Computed values

[DFT (LDA)] PuBr3-type neodymium(III) bromide, ultrathin sheet, 1 layer: magnetic moment = 0.75 μB/atom
[vdW-DF2] RuCo3Ni2Cu2 [P-1]: magnetic moment = 0.69 μB/atom
[DFT (r2SCAN)] Fe5Pt5Pd2, (100) film, about 12 Å thick (on the ordered crystal's own axes): magnetic moment = 1.55 μB/atom
[DFT (PBEsol)] tetragonal Ba2TbNbO6 [I4/m, #87]: magnetic moment = 0.60 μB/atom
[DFT (r2SCAN)] (11-20)-oriented rhombohedral CoOsF6 surface [R-3, #148], 5.2 Å film: magnetic moment = 0.88 μB/atom
[hybrid DFT (HSE06)] Co3Si, slab cut parallel to the (100) plane, about 8 Å thick, with Rh for the outermost Co: magnetic moment = 0.65 μB/atom
[BEEF-vdW] (100)-oriented tetragonal CoPdSi surface [P4/nmm, #129], 14.0 Å film: magnetic moment = 0.12 μB/atom
[vdW-DF-cx] (11-20)-oriented trigonal RbFeO6I surface [P312, #149], 7.5 Å film: magnetic moment = 0.37 μB/atom
[DFT (r2SCAN)] (110)-oriented tetragonal MoGaO4 surface [I4_1md, #109], 4.6 Å film: magnetic moment = 0.17 μB/atom
[hybrid DFT (HSE06)] Pt4Ni5, slab cut parallel to the (100) plane, about 8 Å thick ({110} on the underlying cubic axes) (remark: doubtful: the cells may be in different spin or electronic states, so their differences needn't come from the stated change): magnetic moment = 0.76 μB/atom
[DFT (r2SCAN)] RuInO4, slab cut parallel to the (001) plane, about 8 Å thick (on the ordered crystal's own axes) (remark: not the ground state): magnetic moment = 0.28 μB/atom
[r²SCAN+rVV10] hexagonal Mn4AuC2As [P-6m2, #187]: magnetic moment = 1.27 μB/atom
[DFT (PBEsol)] (100)-oriented tetragonal MnAg3S4 surface [I-42m, #121], 14.0 Å film: magnetic moment = 0.25 μB/atom
[vdW-DF-C09] (100)-oriented tetragonal WFePt2 surface [I4/mmm, #139], 5.7 Å film: magnetic moment = 0.68 μB/atom
[BLYP] hexagonal TaVGe [P-62m, #189]: magnetic moment = 0.38 μB/atom
[DFT (PBEsol)] (010)-oriented monoclinic TlNi3O6 surface [C2/m, #12], 16.9 Å film: magnetic moment = 0.02 μB/atom
[MS-PBEl] rhombohedral HoTlS2 [R-3m, #166] (remark: not the ground state): magnetic moment = 1.00 μB/atom
[DFT (r2SCAN)] tetragonal LiSr2RuO6 [I4/m, #87]: magnetic moment = 0.10 μB/atom
[r²SCAN+rVV10] (100)-oriented orthorhombic K2CuVSe4 surface [Fddd, #70], 6.9 Å film (remark: doubtful: the run may have ended in a false, metastable or unconverged electronic or spin state): magnetic moment = 0.18 μB/atom
[DFT (r2SCAN)] hexagonal Mg6MnGa2 [P-62m, #189] (remark: not the ground state): magnetic moment = 0.41 μB/atom
[DFT (PBEsol)] (100)-oriented tetragonal CaFe2SiP surface [I4mm, #107], 7.7 Å film: magnetic moment = 0.31 μB/atom
[BEEF-vdW] (110)-oriented tetragonal Pt4NiAg surface [P4/mmm, #123], 3.9 Å film: magnetic moment = 0.24 μB/atom
[HSEsol] LiCrSe2, slab cut parallel to the (11-20) plane, about 7 Å thick ({110} on the underlying cubic axes), with Na for the outermost Li: magnetic moment = 0.75 μB/atom
[DFT (PBEsol)] orthorhombic perovskite neodymium scandium oxide: magnetic moment = 0.60 μB/atom
[PBEsol+SOC] inverse Heusler Mn2CoSb: magnetic moment = 1.00 μB/atom [experimental value: saturation moment per atom 0.98 μB (polycrystal, 5 K, SQUID)]
[PBEsol+SOC] (100)-oriented tetragonal Ni7Al surface [I4/mmm, #139], 3.5 Å film: magnetic moment = 0.46 μB/atom
[r²SCAN+rVV10] rhombohedral MnNiF6 [R-3, #148]: magnetic moment = 0.62 μB/atom [experimental value: saturation moment per atom 0.569 μB (LiSbF6 type, 4.2 K, magnetization vs 1/H)]
[DFT (PBEsol)] tetragonal Ti8Mn2Co5Rh [I4/mmm, #139] (remark: doubtful): magnetic moment = 0.09 μB/atom
[DFT (PBEsol)] Fe4CoSi, slab cut parallel to the (101) plane, about 11 Å thick (on the ordered crystal's own axes), with Os for the outermost Fe: magnetic moment = 1.14 μB/atom
[EV93] Ni2PtF8, (001) film, about 8 Å thick (on the ordered crystal's own axes), with Cl for the outermost F: magnetic moment = 0.36 μB/atom
[hybrid DFT (HSE06)] (100)-oriented tetragonal SrCuMnGe2 surface [I-4m2, #119], 6.3 Å film: magnetic moment = 0.75 μB/atom
[r²SCAN+rVV10] MgCoAs [Pnma], (110) surface, 10.1 Å film (remark: doubtful): magnetic moment = 0.16 μB/atom